First-principles data

NaTbCdTe3 (Cmcm) / HSE06 (remark: 4f levels left out) / theoretical least direct gap: 2.14 eV / theoretical band gap with spin-orbit coupling: 1.77 eV
Nb3VTe8 (P-6m2) / r2SCAN+rVV10 (remark: the magnetic order is undecided) / net moment: 0.3 μB per atom
Ni3 Rh3 Zr2 (Pmmm) / r²SCAN / shear modulus: 101 GPa / Young's modulus: 259 GPa
Sc2PtSi (Amm2), (110) surface / r2SCAN+rVV10 / work function: 4.1 eV
Ag1 Cs2 S4 V1 (Fddd) / r2SCAN+rVV10 / shear modulus: 7 GPa / Young's modulus: 19 GPa
Li3MnCr2O6 (P-1) / r²SCAN / net moment: 0.0 μB per atom
dicalcium stannate (Fd-3m) / derived from a search for surface states (r2SCAN) / share of the crystal's semilocal gap that the face keeps: 65 %
Sn3 Sr1 Te4 (P4/mmm) / HSE06 / theoretical least direct gap: 0.53 eV
dihafnium silicide (I4/mcm) / LDA / net moment: 0.0 μB per atom
Ag2 Cd1 Ge1 S4 (I-4) / HSE06 with spin-orbit coupling where it matters, averaged at 300 K, over all directions / mean hole mass in HSE06: 1.26 mₑ
Na1 Sm1 Te2 (R-3m) / r2SCAN+rVV10 / density: 5.50 g/cm³ / energy above competing phases: -94 meV/atom
Cu7 Ga8 Na1 O16 (P1) / r²SCAN / density: 5.49 g/cm³ / energy above competing phases: 154 meV/atom / cohesive energy: 4.44 eV/atom
Al4 Cr1 (Cm) / r²SCAN / mean energy of a set of vacancies: 0.92 eV
zinc-blende InAs (F-43m), (110) surface / r²SCAN (remark: on (110), next to As and In) / barrier to splitting gaseous H2 in r2SCAN: 1.048 eV / energy of H2's fragments side by side in r2SCAN: 0.15 eV / transition-state energy for splitting H2 in r2SCAN: 1.05 eV
Cs3 Hg7 Pd2 (I4/mmm) / r2SCAN+rVV10 / bulk modulus: 25 GPa
Co2HfAl (Fm-3m) / r²SCAN / net moment: 0.0 μB per atom [measured: saturation moment per atom = 0.205 μB]
Ba3 O7 Sr4 (Immm), neutral O vacancy / r²SCAN / change of the net moment by a vacancy: 1 μB
dialuminium titanium pentaoxide (Cmc21) / r2SCAN+U / bulk modulus: 210 GPa
I4 Na1 Sb1 (P2/c), (100) surface / r2SCAN+rVV10 / surface energy: 0.1 J/m²
Co4 Ga13 (C2/m) / r²SCAN / density: 7.79 g/cm³ / energy above competing phases: 82 meV/atom / cohesive energy: 3.38 eV/atom / states at Fermi level: 0.28 per eV per atom
ScRuB2 (Pnma) / r²SCAN / density: 6.22 g/cm³ / energy above competing phases: 22 meV/atom / cohesive energy: 6.44 eV/atom / states at Fermi level: 0.50 per eV per atom
Cu1 Ge1 Si2 Sr2 (Fmmm), (010) surface / PBEsol / work function: 2.1 eV
Cr2O3 (R-3c) / r²SCAN / elongation of the equilibrium shape: 1 / flatness of the equilibrium shape: 1.02 / share of the equilibrium shape on its main form of face: 70 % / mean surface energy of the equilibrium shape: 1.74 J/m² / formation energy of a 5 nm particle: -2.294 eV per atom / sphericity of the equilibrium shape: 0.89
La11V12O36 (P1) / r2SCAN+U / bulk modulus: 176 GPa
Fe1 Mn1 Pd6 (P4/mmm) / r²SCAN / volume: 15 Å³ per atom
Be1 Hg1 P4 Si2 (I-4) / r²SCAN / net moment: 0.0 μB per atom
Y8NiAl7O24 (P-1) / r2SCAN0 / density: 5.54 g/cm³ / energy above competing phases: 16 meV/atom
CaGe(BO3)2 (R-3) / r²SCAN / density: 3.82 g/cm³ / energy above competing phases: -1 meV/atom / cohesive energy: 6.11 eV/atom
Ca1 Si3 Sr1 (Cmcm), (101) surface / r²SCAN / surface energy: 0.7 J/m²
Au4 Ga4 Sr3 (Immm) / r²SCAN / density: 8.47 g/cm³ / energy above competing phases: 8 meV/atom / cohesive energy: 3.45 eV/atom / states at Fermi level: 0.51 per eV per atom
Ga2 Sn1 Te1 (I-42d), (111) surface / r²SCAN / surface energy: 0.6 J/m²
UN (R-3m) / HSE06 / theoretical band gap: 0.0 eV [measured: UN (Fm-3m): band gap = 0 eV (a metal, no gap)]